Computed values

Calculations on NbSi in #63 with r2SCAN meta-GGA yield a bulk modulus B_0 of 196 GPa.

Calculations on LaYInAl in #99 with r2SCAN meta-GGA yield a bulk modulus B_0 of 57 GPa.

Calculations on LaAu4Zn2 in I4/mmm with r2SCAN meta-GGA yield a bulk modulus B_0 of 112 GPa.

Calculations on BeS in #160 with r2SCAN meta-GGA yield a bulk modulus B_0 of 98 GPa. As measured, BeS (F-43m) has a bulk modulus of 105 GPa.

Calculations on La2InAlO6 in #14 with r2SCAN meta-GGA yield a bulk modulus B_0 of 173 GPa.

Calculations on Pd5Au2Al in I4/mmm with r2SCAN meta-GGA yield a bulk modulus B_0 of 175 GPa.

With r2SCAN+rVV10, we obtain for RbSnSe2S in #2 a bulk modulus B_0 of 21 GPa.

With r2SCAN meta-GGA, we obtain for MgRuRhSi in #216 a bulk modulus B_0 of 209 GPa.

Calculations on Ba3Mg2Al7 in #166 with r2SCAN meta-GGA yield a bulk modulus B_0 of 45 GPa.

With r2SCAN meta-GGA, we obtain for BiSnTaO6 in #163 a bulk modulus B_0 of 146 GPa.

With r2SCAN meta-GGA, we obtain for BaRhIrB2 in #119 a bulk modulus B_0 of 103 GPa.

With r2SCAN meta-GGA, we obtain for HoRhSi in #62 a bulk modulus B_0 of 137 GPa.

With r2SCAN+U, we obtain for FeCrO3 in #148 a bulk modulus B_0 of 222 GPa.

With r2SCAN meta-GGA, we obtain for Sc2Fe2C3 in #12 a bulk modulus B_0 of 149 GPa.

Calculations on CaAlSn in #194 with r2SCAN meta-GGA yield a bulk modulus B_0 of 47 GPa.

Calculations on InAs3 in #166 with r2SCAN meta-GGA yield a bulk modulus B_0 of 49 GPa.